Calculated properties

Within SevenNet-0 (machine-learned potential), the (100) facet of ZrTa2Ga9 (space group C2/m) (20.7 Å thick layer) is found to have a surface energy per unit area of 0.9 J m⁻².

In experiments on HfO2 (phase not stated), the electron affinity is 2.7 eV. The (001) surface of monoclinic HfO2 (space group P21/c) (7.9 Å film) was studied in r²SCAN (remark: doubtful: a label or description may not fit the structure that was computed), where its electron affinity χ equals 2.8 eV.

The (110) facet of CsCl-type RhAl (6.4 Å thick layer) was studied in PBE, where its N(E) within ~0.2 eV of EF equals 0.476 states/eV per atom.

Within r2SCAN+D3(BJ), a nanosheet of Pd3P2S8 (space group P-3m1) (layer number N = 1) is found to have an electron affinity χ of 4.6 eV.

Within r²SCAN, the (100) surface of WTi5C6 (space group C2/m) (12.8 Å film) is found to have a surface energy per unit area of 1.8 J m⁻².

Within PBE, the (010) facet of FeNiB2 (space group Amm2) (5.8 Å thick layer) is found to have an average distance from each atom to its closest neighbor of 1.917 angstrom, a distance between the top and bottom atomic planes of the slab of 4.263 angstrom and a shortest nearest-neighbor distance of 1.731 angstrom.

WMoSSe3 (space group P3m1) was studied in PBE, where its computed widest gap in the density of states around EF equals 0.502 eV and its computed gap between the highest occupied and lowest unoccupied levels equals 0.502 eV.

The (110) facet of FeCoNi2B2 (space group Fmm2) (5.4 Å thick layer) was studied in PBEsol, where its N(E) within ~0.2 eV of EF equals 0.947 states/eV per atom, its near-EF spin polarization equals -44.92 % and its largest atomic spin magnetic moment equals 2.501 Bohr magnetons.

The (010) facet of TiMo (space group Cmmm) (9.2 Å thick layer) was studied in revPBE, where its vacuum work function equals 4.0 eV.

Within PBE, a neutral Cu-on-Si antisite in Cu2ZnSiSe4 (space group I-4) (32-atom cell, from the pure elements) (remark: doubtful: it includes the strain energy of another functional's geometry) is found to have an E_form of 1.1 eV.

In experiments on undoped SiC (β (cubic, 3C), F-43m), the band gap is 2.3 eV. A neutral silicon antisite on the carbon site (Si_C) in 3C-SiC (54-atom host supercell) was studied in HSE06@PBE, where its computed widest gap in the density of states around EF equals 1.496 eV and its computed gap between the highest occupied and lowest unoccupied levels equals 1.496 eV.

Within PBEsol, the (11-20) facet of hexagonal CdTe (11.5 Å thick layer) is found to have an average distance from each atom to its closest neighbor of 2.777 angstrom, a distance between the top and bottom atomic planes of the slab of 9.560 angstrom and a shortest nearest-neighbor distance of 2.743 angstrom.

The (10-10) facet of Ta2VC3 (space group P-3m1) (10.8 Å thick layer) was studied in vdW-DF-C09 (remark: doubtful: it includes the strain energy of another functional's geometry), where its surface energy per unit area equals 3.9 J m⁻².

The (100) facet of FeB-type HfSi (space group Pnma) (13.6 Å thick layer) was studied in PBE, where its vacuum work function equals 2.8 eV.

Within r²SCAN, FePtNi6 (space group Fm-3m) is found to have a N(E) within ~0.4 eV of EF of 0.811 states/eV per atom, a near-EF spin polarization of -61.94 % and a largest atomic spin magnetic moment of 3.252 Bohr magnetons.

Measurements on NaCl (Fm-3m) find a volume of 22.43 Å³/atom (diffraction). Within PBEsol, NaCl (space group R-3m) is found to have an average volume per atom of 22 A^3/atom.